DFT results

cubic Cd2Ti4N in Fd-3m, cubic by DFT (r2SCAN) → bulk modulus B 140 GPa
KBiP2S6 in P21 by DFT (r2SCAN) → volume per atom 25 A^3/atom; vs experiment: volume = 24.25 Å³/atom (293 K, diffraction)
hexagonal lithium peroxide in P6_3/mmc, hexagonal, (10-11) facet by DFT (r2SCAN) → γ_surf 0.9 J/m2
orthorhombic Cu5Ni2La5 in Cmcm, orthorhombic, H_i by DFT (r2SCAN) → Eb of one added H atom 0.87 eV, ΔV_rel(H_i) 3.9 Å^3, change in total magnetic moment of the cell on adding one H atom -1.51 μB
Bi8PtSi7O28 in P1 by DFT (r2SCAN) (remark: the magnetic order is undecided) → magnetization M 0.0 Bohr magnetons per atom
tetragonal Sn16Zn8Cd7TaSb32 in P-4, tetragonal by r2SCAN+rVV10 → calculated density 5.78 g/cm3, decomposition energy (negative if stable) 53 meV atom⁻¹, cohesive energy 2.77 eV atom⁻¹, DOS at EF 0.16 per eV per atom
Co2SiO4 in Imma by hybrid DFT (HSE06) → magnetization M 0.0 Bohr magnetons per atom
tausonite (strontium titanium oxide) by DFT (r2SCAN) → volume per atom 12 A^3/atom; vs experiment: volume = 11.85 Å³/atom (diffraction)
In3AlP4 in I-42m by r2SCAN+rVV10 → ΔHf -0.4 eV atom⁻¹
monoclinic TbAs3Te6 in P2_1/m, monoclinic, H_i by the study of a defect (r2SCAN+rVV10, against HSE06's band edges) → defect formation energy for a midgap Fermi level, minimized over the allowed atomic chemical potentials 1.24 eV, formation energy of interstitial H⁺ with the Fermi level at the valence band maximum 1.23 eV
orthorhombic Sn3Rh5 in Pbam, orthorhombic, (201) facet by DFT (r2SCAN) (remark: on (201), O next to Rh and Sn, H to Rh) → EFS(H2O dissociation, adjacent fragments, r²SCAN) -0.22 eV
tetragonal Ga4ZnNi in I4/mcm, tetragonal, (211) facet, no spin by RPBE → work function Φ 4.0 eV
orthorhombic Hf4N in Pmna, orthorhombic by DFT (r2SCAN) → calculated density 13.11 g/cm3, decomposition energy (negative if stable) 4 meV atom⁻¹, cohesive energy 6.89 eV atom⁻¹, DOS at EF 0.48 per eV per atom
NaCl-type zirconium monosulfide by DFT (r2SCAN) → shear elastic modulus 58 GPa, E-modulus 154 GPa
LiYF4 in I41/a by hybrid DFT (HSE06) → ΔHf -3.9 eV atom⁻¹
hexagonal Cu3Ni2La in P6/mmm, hexagonal by DFT (r2SCAN) → volume per atom 15 A^3/atom